Calculated properties

Task: estimate the DFT-r2SCAN result for Cu₆Sn in R3̄m (+2.25% biaxial strain in the (10-10) plane, other dimensions held).
Answer: electronic DOS in a window of about ±0.2 eV centered on the Fermi energy 0.293 states/eV per atom and average in-plane stress (tensile positive) 5.882 GPa

Task: estimate the DFT-PBEsol result for half-Heusler TiPtGe in F4̄3m (+0.75% uniaxial strain along [110]).
Answer: V/N 17.4 Å³/atom

Q: What does DFT-HSE06 give for ZnHgS₂ in P2₁/m (on the lattice of CdHgS2)?
A: The calculated Eg^dir is 1.870 eV and the harmonic mean of the directional hole effective masses is 0.427 mₑ.

Q: What does rMGGAC give for NiAs-type NbS in P6₃/mmc (-0.75% uniaxial strain along [11-20])?
A: The electronic DOS in a window of about ±0.2 eV centered on the Fermi energy is 0.640 states/eV per atom and the mean Fermi velocity ⟨vF⟩ is 5.698 10⁵ m/s.

Task: estimate the TM result for Cs₃NbSe₂Te₂ in Fmm2.
Answer: electron effective mass 0.95 mₑ

Q: What does DFT-HSE06 give for AgGaTe₂ in I4̄2d?
A: The a-axis length is 6.374 Å, the c is 12.15 Å, the theoretical density is 5.825 g/cm^3, the nearest-neighbor distance averaged over all atoms is 2.681 Å, the shortest Ag nearest-neighbour distance is 2.797 Å and the longest Ag–neighbour distance in the first coordination sphere is 2.797 Å.
Experiment gives it a = 6.301, c = 11.96 Å (chalcopyrite, 298 K) and a density of 6.05 g/cm³ (chalcopyrite, X-ray).

Q: What does DFT (LDA) give for stibnite Sb₂S₃?
A: The calculated VBM–CBM gap is 1.20 eV.
Experimentally, it has a band gap of 1.7 eV (0 K).

Task: estimate the DFT-r2SCAN result for Sr2W3O8 in C2/m (-3.6% biaxial strain in the (010) plane).
Answer: V/N 12.8 Å³/atom

Task: estimate the DFT (LDA) result for Ag₂BrI in P4/mmm.
Answer: heat of formation -0.42 eV atom⁻¹

Q: What does PET-MAD-S 1.6 (machine-learned potential) give for W3TaB4 in Amm2 (+2% biaxial strain in the (100) plane)?
A: The E_strain is 12.57 meV atom⁻¹ and the average in-plane stress (tensile positive) is 9.424 GPa.

Q: What does rev-vdW-DF2 give for Hf₂TeOH₂Br₂ in Pm (remark: doubtful)?
A: The harmonic mean of the directional hole effective masses is 0.892 mₑ.

Task: estimate the WC result for VGe₂ in I4/mmm.
Answer: heat of formation -0.21 eV atom⁻¹

Task: estimate the PBEsol+SOC result for Co₂PtNi in P4/mmm (-2.4% biaxial strain in the (001) plane).
Answer: magnetic moment 1.10 Bohr magnetons per atom

Q: What does DFT-PBEsol give for Sr₃PbSn₂O₉ in P3̄m1 (at 16 GPa)?
A: The calculated VBM–CBM gap is 1.37 eV.

Task: estimate the DFT-r2SCAN result for Nb₄O₅ in P4₂/nmc (-1.6% biaxial strain in the (110) plane).
Answer: electronic DOS in a window of about ±0.4 eV centered on the Fermi energy 0.269 states/eV per atom, E_strain 9.181 meV atom⁻¹ and average in-plane stress (tensile positive) -7.639 GPa

Task: estimate the vdW-DF2 result for Sn₅Mg₂Se₃Te₄ in Imm2 (remark: doubtful: it includes the strain energy of another functional's geometry).
Answer: heat of formation -0.42 eV atom⁻¹

Task: estimate the DFT-PBEsol result for La4SeS3O4 in Cm (at 4 GPa).
Answer: V/N 18.5 Å³/atom

Task: estimate the DFT-PBEsol result for RbAg₂AuS₂ in C2/c.
Answer: harmonic mean of the directional hole effective masses 0.479 mₑ and energy relative to the C2/m ordering with 67% unlike pairs 0.328 meV atom⁻¹

Q: What does vdW-DF-C09 give for BaSrRh₂O₆ in P3m1?
A: The electronic DOS in a window of about ±0.2 eV centered on the Fermi energy is 0.571 states/eV per atom.

Q: What does PET-MAD-S 1.6 (machine-learned potential) give for KCaClBr₂ in Cmcm?
A: The G_VRH is 12.77 GPa, the Young's modulus (Voigt–Reuss–Hill average) is 32.09 GPa, the Poisson's ratio (Voigt–Reuss–Hill average) is 0.256, the isotropic aggregate VP is 3.628 km/s, the transverse sound velocity vt of the polycrystalline aggregate is 2.077 km/s and the θD from the mean sound velocity is 219.2 K.

Task: estimate the DFT-HSE06 result for Hf3ZrPd4Ge4 in Pm (+0.5% biaxial strain in the (001) plane).
Answer: calculated VBM–CBM gap 0.00 eV

Task: estimate the AM05 result for ZrCu₂Sb in P6₃/mmc.
Answer: heat of formation -0.21 eV atom⁻¹

Task: estimate the Stillinger-Weber (force field) result for wurtzite ZnS (+3% biaxial strain in the (11-20) plane, other dimensions held) (remark: without LO-TO splitting).
Answer: highest optical phonon frequency at Γ 449 1/cm
When unstrained ZnS (F-43m) is measured, the highest zone-centre phonon is 276.9 cm⁻¹ (inelastic neutron scattering at room temperature).

Q: What does revTPSS give for BaZn₂As₂ in P3̄m1 (+2% biaxial strain in the (0001) plane)?
A: The median photon energy of the optical transitions is 2.980 eV, the E_strain is 4.910 meV atom⁻¹ and the average in-plane stress (tensile positive) is 2.065 GPa.